Calculated properties

Crystal  Space group  measured  Theory  Remark  Result
orthorhombic LaRhO3  -  volume 12.43 Å³/atom (294 K, diffraction)  revPBE+D3  -  volume 12.5 Å³ per atom
wurtzite BeO  -  a = 2.698, c = 4.38 Å (hexagonal)  r²SCAN+D3  -  lattice constant a 2.681 Å; lattice constant c 4.354 Å
Ba4Ru3O10  No. 64  -  r2SCAN meta-GGA  in its own antiferromagnetic order  magnetic moment 0.00 μB per atom
GaF3  R-3c  a = 5, c = 12.97 Å (VF3 type)  DFT (PBEsol)  -  lattice constant a 4.987 Å; lattice constant c 13.119 Å